| formula | space group | theory | computed energy band gap [eV] | observed |
|---|---|---|---|---|
| SnSe | Cmcm | HSE06+D3 | 0.25 | SnSe (orthorhombic Pnma layered): band gap = 0.83 eV (295 K, near-infrared absorption spectroscopy) |
| LiSrYMg₃N₄ | No. 7 | HSE06 | 3.11 | - |
| CaSiN2 | Pca21 | HSE06 | 4.11 | CaSiN2 (Pbca): optical gap = 4.5 eV (at an unstated temperature, by diffuse reflectance) |
| HgGaO₂ | No. 12 | r2SCANh | 0.18 | - |
| Al₂Ge₂O₇ | No. 2 | HSE06 | 5.32 | - |
| Al24SnGe4TcO48 | C2 | HSE06 | 3.19 | - |
| Na4Mo3As3H | P63/m | HSE06 | 0.29 | - |
| Cu₄TiS₄ | No. 121 | HSE06 | 2.50 | - |
| RbTl₃V₂O₇ | No. 156 | HSE06 | 3.28 | - |
| TlGd₄Al₃Ta₂O₁₆ | No. 15 | HSE06 | 4.15 | - |
| Ni5Pt3O12 | R3c | r2SCAN+U | 0.00 | - |
| AgHg₂AlTe₄ | No. 121 | HSE06 | 0.91 | - |
| Li₃LaAs₂ | No. 164 | r2SCANh | 1.15 | - |
| KSbTe₂ | No. 166 | HSE06 | 1.21 | - |
| Sn₂GeF₆ | No. 2 | HSE06 | 4.34 | - |
| PbSn₂GeTe₄ | No. 160 | HSE06 | 0.67 | - |